Computed values

As measured, C4H4N8 (P21/c) at ambient pressure has a volume of 10.52 Å³/atom (293 K, diffraction). At the PET-MAD-S 1.6+D3(BJ) (machine-learned potential) level, monoclinic C4H4N8 (space group #14) (at p = 6 GPa) shows an average volume per atom of 8 Å3/atom.